Computed values

Bi2PTe3I2Br (space group Cm) by rev-vdW-DF2 -> mass per unit volume 6.10 g/cm³, decomposition energy (negative if stable) 48 meV atom⁻¹
LaMnOSb (space group P4/nmm), temperature: 300 by DFT (r2SCAN) -> four-phonon scattering fraction for heat-carrying modes at room temperature from the Boltzmann transport equation with r2SCAN 7.1 %, phonon mean-free-path at a normalised accumulated thermal conductivity of 0.5 at room temperature (Peierls–Boltzmann equation, r²SCAN) 34.2 nm
tetragonal palladium sulfide by hybrid DFT (HSE06) -> calculated E_gap 0.86 eV [measured: optical gap = 1.6 eV (at an unstated temperature)]
CaTc2Ge2 (space group Imma) by DFT (r2SCAN) -> magnetization M 0.00 Bohr magnetons per atom